Simulation summary

| compound | symmetry | observed | functional | magnetic moment [μB per atom] |
|---|---|---|---|---|
| Au5 Ni2 Pd5 | C2/m | - | r²SCAN | 0.21 |
| Ce1 Co1 Li2 O4 | I-42m | - | r2SCAN+U | 0.00 |
| Co2 Ni6 Ti1 | C2/m | - | r²SCAN | 0.71 |
| NiPt8Ga2 | C2/m | - | r²SCAN | 0.11 |
| Ga1 Si1 V6 | Pm-3 | - | r²SCAN | 0.29 |
| Ca2 Sr1 Zn1 | Cmcm | - | r²SCAN | 0.08 |
| Br2 Ce1 I4 Na3 | C2 | - | r2SCAN+U | 0.10 |
| antifluorite potassium hexachlororhenate(IV) | Fm-3m | - | r2SCAN+rVV10 | 0.00 |
| Ge1 La2 Ni3 | P-6m2 | - | r²SCAN | 0.08 |
| Fe2 Se4 V1 | C2/m | - | r2SCAN+rVV10 | 0.00 |
| Fe2 Mn1 Se4 | C2/m | - | r²SCAN | 0.00 |
| quaternary Heusler MnCoNiSn | - | saturation moment per atom = 1.2 μB (5 K, magnetisation isotherm to 50 kOe) | r²SCAN | 1.49 |